Simulation summary

Task: estimate the BEEF-vdW result for AgNbGe2 [P4/nmm].
Answer: volume per atom 17.3 A^3/atom

Q: What does r²SCAN+D3(BJ) give for FeTeCl7 [P1] (at 2 GPa)?
A: The volume per atom is 25.1 A^3/atom.
In the lab, FeTeCl7 (P1) at ambient pressure shows a volume of 29.35 Å³/atom (diffraction).

Task: estimate the GGA-PBEsol result for Ag2LiPt9 [P-3m1].
Answer: volume per atom 14.9 A^3/atom

Task: estimate the r²SCAN result for Pd3Sn [Fm-3m].
Answer: volume per atom 16.2 A^3/atom
In experiments on Pd3Sn (Pm-3m), the volume is 15.61 Å³/atom (diffraction).

Q: What does HSE give for NbTi2SiGe5 [C2]?
A: The volume per atom is 15.4 A^3/atom.

Q: What does GGA-PBEsol give for Ni4HfS4 [I-42m] (+0.5% biaxial strain parallel to (110))?
A: The volume per atom is 16.1 A^3/atom.

Q: What does GGA-PBEsol give for Mn2SSe [I4_1/amd] (remark: not the ground state)?
A: The volume per atom is 16.6 A^3/atom.

Task: estimate the PET-MAD-S 1.6 (machine-learned potential) result for Rh2SrSiGe [I4mm].
Answer: volume per atom 18.7 A^3/atom

Q: What does PET-OMat-S (machine-learned potential) give for Ta2Nb2C5 [Cm] (+2.4% biaxial strain in the (001) plane)?
A: The volume per atom is 12.6 A^3/atom.

Q: What does HSE give for Ga2In2P3As [Cmm2] (Cmm2 order)?
A: The volume per atom is 23.6 A^3/atom.

Q: What does r²SCAN give for Co5Hf4Mg [P4/mmm]?
A: The volume per atom is 15.0 A^3/atom.

Q: What does MACE-MPA-0+D3(BJ) (machine-learned potential) give for C4H20B4Cl2N2O6 [P-1] (at 3 GPa)?
A: The volume per atom is 8.6 A^3/atom.

Task: estimate the PET-OMAD-S (machine-learned potential) result for AlPt2 [Pmma] (+3% biaxial strain parallel to (001)).
Answer: volume per atom 15.0 A^3/atom

Task: estimate the GGA-PBEsol result for Ru2SrO6 [P-31m] (+0.75% biaxial strain parallel to (11-20)).
Answer: volume per atom 13.6 A^3/atom

Q: What does r²SCAN give for Al3Fe4Mn [P4/mmm] (+1% axial strain in the [001] direction) (remark: doubtful: it relaxed to a cell whose proportions differ from the given one's by over 8%)?
A: The volume per atom is 12.9 A^3/atom.

Q: What does r²SCAN+rVV10 give for NiCaSi2 [P6_3/mmc] (+2% axial strain in the [0001] direction)?
A: The volume per atom is 17.3 A^3/atom.

Q: What does EAM (force field) give for Fe4TiMg [F-43m] (-0.5% axial strain in the [111] direction)?
A: The volume per atom is 14.0 A^3/atom.

Q: What does r²SCAN give for Ga2Pd2PtLa [Cmmm] (-3.6% biaxial strain parallel to (010))?
A: The volume per atom is 17.6 A^3/atom.

Task: estimate the r²SCAN result for PdMoNb6 [Fmmm].
Answer: volume per atom 17.3 A^3/atom

Q: What does GGA-PBEsol give for Cu5NiRu2 [C2/m] (at 10 GPa)?
A: The volume per atom is 11.5 A^3/atom.

Q: What does PET-OMat-S (machine-learned potential) give for CuV3N [Pm-3m]?
A: The volume per atom is 11.8 A^3/atom.

Q: What does PET-OMat-S (machine-learned potential) give for AlV5C2 [Immm]?
A: The volume per atom is 11.6 A^3/atom.

Q: What does r²SCAN give for ScY3O6 [R-3] (+1.5% biaxial strain parallel to (10-10))?
A: The volume per atom is 14.4 A^3/atom.

Q: What does GGA-PBEsol give for Al4CoRhPt2 [Cmmm]?
A: The volume per atom is 13.3 A^3/atom.